Simulation summary

compound; symmetry; system; expt.; method; remark; result
monoclinic indium niobium vanadium oxide (In2NbVO8); P2; -; -; DFT-PBEsol; -; atomic volume 11.5 Å³ per atom
hexagonal calcium platinum phosphide (CaPtP); P63/mmc; -; -; hybrid DFT (HSE06); -; calculated bandgap energy 0.00 eV
orthorhombic Al3B2As5; Imm2; biaxially strained by +3% in the (100) plane; -; DFT (r2SCAN); without LO-TO splitting; highest phonon wavenumber at q = 0 (without LO–TO splitting) 566 cm^-1
tetragonal cesium silver telluride (CsAgTe); P4/nmm; -; -; DFT-PBEsol; doubtful; static relative permittivity 11.7
ZrWMoN2; Cc; -; -; LAK; doubtful: it includes the strain energy of another functional's geometry; formation energy per atom -0.64 eV/atom
NaO2F2; C2/m; -; -; DFT-PBEsol; -; atomic volume 13.2 Å³ per atom
cubic Mg3NBi; Pm-3m; -; -; MVS; -; directionally averaged hole effective mass (harmonic mean) 0.236 m_0
AsPO4; Cmcm; -; -; DFT-PBEsol; -; directionally averaged hole effective mass (harmonic mean) 0.713 m_0
trigonal thallium tin gallium fluoride (TlSnGaF6); P3; -; -; DFT (r2SCAN); doubtful; directionally averaged hole effective mass (harmonic mean) 2.279 m_0
orthorhombic intermetallic V3In; Cmmm; -; -; HSE12s; doubtful: the cell is unstable against strain in DFT; bulk elastic modulus 155 GPa
hexagonal titanium palladium silicide (TiPdSi); P63mc; -; -; hybrid DFT (HSE06); without LO-TO splitting; highest phonon wavenumber at q = 0 (without LO–TO splitting) 342 cm^-1
rhombohedral sodium manganese trichloride; R-3; biaxially strained by -1.5% in the (11-20) plane; unstrained NaMnCl3 (R-3): volume = 23.36 Å³/atom (diffraction); DFT-PBEsol; -; atomic volume 22.4 Å³ per atom